{"compound": "P (phosphorus)", "space_group": "No. 221", "method": "rev-vdW-DF2", "cell volume per atom [Å³ per atom]": 15, "experiment": "P (Cmce): volume = 19.03 Å³/atom (293 K, diffraction)"}
{"compound": "Ba2O9SrTi3", "space_group": "No. 8", "method": "rigid-ion Morse (force field)", "remark": "doubtful", "cell volume per atom [Å³ per atom]": 13}
{"compound": "BrHSTi", "space_group": "No. 160", "method": "rVV10", "cell volume per atom [Å³ per atom]": 16}
{"compound": "HfSb2 (hafnium diantimonide)", "space_group": "No. 62", "method": "r2SCAN meta-GGA", "cell volume per atom [Å³ per atom]": 24, "experiment": "HfSb2 (Pnnm): volume = 24.00 Å³/atom (diffraction)"}
{"compound": "AlCoNbNi", "space_group": "No. 131", "method": "SevenNet-l3i5 (machine-learned potential)", "cell volume per atom [Å³ per atom]": 13}
{"compound": "RuV7", "space_group": "No. 229", "method": "rMS-RPBEl", "cell volume per atom [Å³ per atom]": 13}
{"compound": "Si2Tc3Te6", "space_group": "No. 163", "method": "PET-OMat-S (machine-learned potential)", "cell volume per atom [Å³ per atom]": 24}
{"compound": "rutile titanium dioxide", "space_group": "No. 136", "method": "DFT (PBEsol)", "cell volume per atom [Å³ per atom]": 10, "experiment": "volume = 10.41 Å³/atom (diffraction)"}
{"compound": "Hf4MoTi", "space_group": "No. 38", "system": "at 8 GPa", "method": "HSE06 hybrid DFT", "cell volume per atom [Å³ per atom]": 19}
{"compound": "Ag6Ba2In", "space_group": "No. 164", "method": "r2SCAN meta-GGA", "cell volume per atom [Å³ per atom]": 25}
{"compound": "cubic perovskite F3NiTl", "method": "r2SCAN meta-GGA", "cell volume per atom [Å³ per atom]": 14}
{"compound": "BaMg2O7Si2", "space_group": "No. 15", "system": "+3% biaxial strain in the (001) plane", "method": "DFT (PBEsol)", "cell volume per atom [Å³ per atom]": 14, "experiment": "unstrained BaMg2O7Si2 (C2/c): volume = 13.19 Å³/atom (diffraction)"}
{"compound": "LaHgPb", "space_group": "P63mc", "method": "DFT (PBEsol)", "cell volume per atom [Å³ per atom]": 28}
{"compound": "Al2Lu", "space_group": "No. 191", "method": "r2SCAN+SOC", "cell volume per atom [Å³ per atom]": 19}
{"compound": "ScSe3Si", "space_group": "No. 148", "system": "+3% biaxial strain in the (0001) plane", "method": "PET-MAD-S 1.6+D3(BJ) (machine-learned potential)", "cell volume per atom [Å³ per atom]": 25}
{"compound": "NZn4", "space_group": "No. 221", "method": "r2SCAN meta-GGA", "cell volume per atom [Å³ per atom]": 14}
{"compound": "NiTa4", "space_group": "No. 87", "method": "r2SCAN+rVV10", "cell volume per atom [Å³ per atom]": 17}
{"compound": "AgAu3Ga4O8", "space_group": "No. 166", "method": "DFT (PBEsol)", "cell volume per atom [Å³ per atom]": 12}
{"compound": "OSrTeZn", "space_group": "No. 186", "method": "MACE-MPA-0 (machine-learned potential)", "cell volume per atom [Å³ per atom]": 24}
{"compound": "AuGa2InP4", "space_group": "No. 111", "method": "GFN1-xTB (tight binding)", "cell volume per atom [Å³ per atom]": 23}
{"compound": "CdGeN2 (cadmium germanium nitride)", "space_group": "No. 166", "method": "optPBE-vdW", "cell volume per atom [Å³ per atom]": 17}
{"compound": "C16H20S2", "space_group": "No. 2", "system": "at 2 GPa", "method": "HSE06+D3(BJ)", "cell volume per atom [Å³ per atom]": 8}
{"compound": "Cu2HgGeSe3Te", "space_group": "Cm", "method": "r2SCAN meta-GGA", "cell volume per atom [Å³ per atom]": 25}
{"compound": "spinel zirconium(IV) nitride", "method": "DFT (PBEsol)", "cell volume per atom [Å³ per atom]": 13, "experiment": "Zr3N4 (I-43d): volume = 10.94 Å³/atom (diffraction)"}